First-principles data

compound & space group & case & functional & remark & result & measured \\
\hline
cubic Ca$_{8}$Cu & Fm-3m & - & SG4 & - & lowest ω$_{opt}$(Γ) (< 0 if imaginary) 66.56 1/cm & - \\
trigonal Mg$_{2}$SiS$_{4}$ & P-3m1 & under uniaxial strain of -2% in the [11-20] direction & hybrid DFT (HSE06) & - & calculated lowest direct bandgap 3.405 eV; m$_{h}$* (harmonic average over directions) 1.118 m₀; strain energy per atom 1.300 meV/atom; uniaxial stress (+ tensile, − compressive) -1.279 GPa & - \\
rock-salt barium monosulfide & - & - & MACE-MPA-0 (machine-learned potential) & - & B$_{0}$ 44 GPa & bulk modulus = 55.1 GPa (powder, isothermal, pressure derivative assumed 5.5, static compression) \\
B1 gallium monophosphide & - & - & DFT (r2SCAN) & - & B$_{0}$ 99 GPa & GaP (cubic, F-43m): bulk modulus = 89 GPa \\
hexagonal tantalum digermanide & P6$_{2}$22 & - & DFT (PBEsol) & - & C$_{33}$ 425.0 GPa; C$_{44}$ 107.9 GPa; ν$_{VRH}$ 0.215; longitudinal sound speed in the polycrystalline material 5.311 km s⁻¹; transverse acoustic velocity v$_{T}$ in polycrystalline form 3.201 km s⁻¹; Debye characteristic temperature from elastic data 419.8 K & - \\
tetragonal SiPd$_{2}$ & I4/mmm & [100]–[001] shear strain: +3.38% & WC & doubtful & mean Fermi speed 7.936 10⁵ m/s & - \\
orthorhombic BaAg$_{2}$ZnSn & Imm2 & - & rev-vdW-DF2 & doubtful: it includes the strain energy of another functional's geometry & ΔH$_{f}$ -0.3 eV atom⁻¹ & - \\
trigonal Sr$_{3}$Ta$_{2}$TiO$_{9}$ & P-3m1 & under uniaxial strain of -0.8% in the [11-20] direction & DFT (PBEsol) & - & electronic density of states near the Fermi level (within about 0.4 eV) 0.218 states/eV per atom; strain energy per atom 0.630 meV/atom; uniaxial stress (+ tensile, − compressive) -1.787 GPa & - \\
triclinic C$_{2}$H$_{7}$N$_{3}$O$_{2}$ & P-1 & (010) plane strained biaxially by -1.2% & HSE06+D3 & - & calculated lowest direct bandgap 5.190 eV; strain energy per atom 0.436 meV/atom; average of the two in-plane principal stresses (tension taken as positive) -0.399 GPa & - \\
monoclinic Nb$_{8}$Co$_{4}$SnSb$_{3}$ & Cm & (100) plane strained biaxially by -3.6% & hybrid DFT (HSE06) & - & average volume per atom 17 Å3/atom & - \\
monoclinic SnSTe & Cm & - & r2SCAN+rVV10 & - & ⟨d$_{NN}$⟩ (Sn site, 6-fold coordination) 3.040 Å & - \\
tetragonal MnMo & P4/nmm & - & PBEsol+DMFT & not the ground state & highest long-lived on-site d-electron moment in the paramagnetic (PM) phase 1.330 μ_B; largest equal-time local magnetic moment of any d shell 2.349 μ_B; quasiparticle mass enhancement factor m*/m$_{b}$ 2.595 & - \\
monoclinic CuGe$_{2}$P$_{3}$ & Cc & - & PET-MAD-S 1.6 (machine-learned potential) & - & B$_{0}$ 76 GPa & CuGe2P3 (alloy, F-43m): bulk modulus = 86.7 GPa \\
trigonal Au$_{4}$Ga$_{4}$Se$_{7}$Te & P3m1 & lattice fixed to that of In$_{4}$Ga$_{4}$Se$_{7}$Te & r2SCAN+D3(BJ) & - & average nearest-neighbor distance ⟨d$_{NN}$⟩ 2.474 Å; ⟨d$_{NN}$⟩ (Au site, 4-fold coordination) 2.449 Å & - \\
hexagonal YNi$_{2}$Ga & P6$_{3}$/mmc & (0001) plane strained biaxially by -1.5% & DFT (PBEsol) & - & electronic density of states near the Fermi level (within about 0.2 eV) 0.564 states/eV per atom; strain energy per atom 6.482 meV/atom; average of the two in-plane principal stresses (tension taken as positive) -4.135 GPa & - \\
orthorhombic Mg$_{3}$SiO & Imma & - & MACE-MPA-0 (machine-learned potential) & doubtful & ΔH$_{f}$ -1.0 eV atom⁻¹ & - \\